DFT results

| Formula | Space group | Case | Method | Remark | Result | experiment |
|---|---|---|---|---|---|---|
| CoPtPAs | Pmm2 | - | WC | doubtful: it includes the strain energy of another functional's geometry | E_form -0.29 eV per atom | - |
| LiFeF3 | Cmc21 | (001)-plane biaxial strain: +1.2% | LDA | - | largest atomic spin magnetic moment 3.549 μB; E_strain 0.888 meV per atom; direction-averaged in-plane stress σ_ip (positive for tension) 1.781 GPa | - |
| GeSiO4 | I-4 | +2.25% biaxial strain in the (001) plane, other dimensions held | PBE | without LO-TO splitting | highest-frequency Γ mode without LO–TO splitting 991 cm-1 | - |
| MnCoPd3Ni3 | P-4m2 | +0.5% biaxial strain in the (001) plane | PBEsol | - | magnetic moment per atom 1.05 μB/atom | - |
| ordered Ge0.75Si0.25 | P-6m2 | - | GFN1-xTB (tight binding) | - | V/N 23.7 Å³ per atom | - |
| Ag2Te | I4/mmm | - | PBE+D3 | - | V/N 24.9 Å³ per atom | Ag2Te (P21/c): volume 22.61 Å³/atom (diffraction) |
| ordered Hf0.75Ti0.25Si2 | C222 | - | PET-MAD-S 1.6 (machine-learned potential) | - | V/N 15.5 Å³ per atom | - |
| ordered In0.25Ga0.75S | P3m1 | - | LDA | - | V/N 21.7 Å³ per atom | - |